[PBE+U] Gd₂OsC₄ (space group Ibam): formation energy from the elements = -0.1 eV/atom
[GGA-PBE] HfMnW (space group Imma): formation energy from the elements = -0.2 eV/atom
[r2SCAN meta-GGA] BaCaTi₂O₆ (space group Amm2): formation energy from the elements = -3.4 eV/atom
[GGA-PBE] InN (space group F-43m): formation energy from the elements = 0.1 eV/atom; vs expt.: InN (P63mc): formation enthalpy -17 kJ/mol
[PET-OMat-S (machine-learned potential)] In₄CN₃ (space group Pm3̄m): formation energy from the elements = 0.6 eV/atom
[MACE-MPA-0 (machine-learned potential)] TiGeO₄ (space group Cmmm): formation energy from the elements = -2.5 eV/atom
[WC] Zr₈Al₄CN₃ (space group P3̄m1) (remark: doubtful: it includes the strain energy of another functional's geometry): formation energy from the elements = -1.2 eV/atom
[GGA-PBE] W₂SiN (space group P4/mmm): formation energy from the elements = 0.9 eV/atom
[DFT-LDA] Al6N5P (space group P3m1) (remark: doubtful: it includes the strain energy of another functional's geometry): formation energy from the elements = -1.3 eV/atom
[DFT-LDA] CuSbS2 (space group P3m1): formation energy from the elements = -0.1 eV/atom; vs expt.: CuSbS2 (Pnma): formation enthalpy -126.9 kJ/mol, or -0.3288 eV/atom (powder, 298 K, EMF with a Cu+ solid electrolyte)
[DFT-LDA] Li₂InN (space group Cmcm) (remark: doubtful: it relaxed to a cell whose proportions differ from the given one's by over 8%): formation energy from the elements = -0.5 eV/atom
[PET-OMat-S (machine-learned potential)] K₂GeBr₆ (space group Fm3̄m): formation energy from the elements = -1.2 eV/atom